Calculated properties

Nb2Mo2S5Se3 (P3m1), Sb substituting for Se (site 3 of 3), 11.1% Sb by PBE+D3(BJ) => mean density of states in a window of roughly ±0.4 eV centred on EF 0.415 states/eV per atom
Mg2Sn2As3 (11-20) (R3m), 4.1 Å thick by r²SCAN (remark: doubtful: it includes the strain energy of another functional's geometry) => surface formation energy 0.43 J m-2
Ti6BGaSi (P-6) by GGA-PBEsol => theoretical density 5.003 g cm⁻³, mean NN distance 2.479 Å, unit cell dimension a 6.804 Å, cell length c 3.277 Å, average distance d_avg from Si to the 9 nearest atoms 2.625 Å, average distance d_avg from Ga to the 9 nearest atoms 2.687 Å
YSc3InN5 (Imm2), V(Sc)^{×} (site 2 of 3), 30-atom supercell, referenced to the pure elements by GGA-PBEsol => formation enthalpy 9.44 eV
GeSe2 (I-42d), (110) surface, 8.6 Å film by GGA-PBE => ionization potential (IP) 6.11 eV
CaCdZn (Ima2) by RPBE+D3 => theoretical band gap 0.00 eV
InGaSe2 (P63mc) by PET-OMat-S+D3(BJ) (machine-learned potential) => cell volume per atom 27.0 Å³/atom
epsilon-TaN (10-10) (P-62m), 12.0 Å thick by GGA-PBEsol => surface formation energy 2.99 J m-2
YLuCl6 (P-6), O(i)^{×}, 24-atom supercell, referenced to the pure elements by GGA-PBEsol (remark: doubtful: it relaxed to a cell whose proportions differ from the given one's by over 8%) => formation enthalpy 0.44 eV
NbWS3Te (P3m1), P(S) (site 1 of 3), 1-in-12 replacement by LDA (remark: doubtful) => mean density of states in a window of roughly ±0.4 eV centred on EF 0.507 states/eV per atom
Au2In3Sn (R3m), neutral In vacancy (site 3 of 3), 24-atom cell, from the pure elements by RPBE (remark: doubtful: it includes the strain energy of another functional's geometry) => formation enthalpy 0.39 eV
Cd2TiSnO6 (R3) by HSE => theoretical band gap 3.75 eV
In2Ga2MgCdO8 (Pm) by GGA-PBEsol => electron effective mass 0.20 m₀
orthorhombic MnP (Pnma), (001) surface, 5.8 Å film by GGA-PBE => theoretical band gap 0.00 eV [lab value: bulk MnP (Pnma): band gap 0 eV (a metal, no gap)]
Ti2WSi6 (C222) by GGA-PBEsol => formation enthalpy -0.61 eV per atom
CsRbO6Cl2 (R3m) by SevenNet-0 (machine-learned potential) => stiffness matrix element C44 4.51 GPa, frequency of the highest optical mode at Γ in the computed cell 854.9 cm⁻¹, formation energy referenced to the R3m phases of RbO3Cl and CsO3Cl 2.651 meV per atom, Poisson's ratio from the Hill-averaged bulk and shear moduli 0.327, aggregate compressional wave velocity VP 2.508 km s⁻¹, transverse acoustic velocity vT in polycrystalline form 1.273 km s⁻¹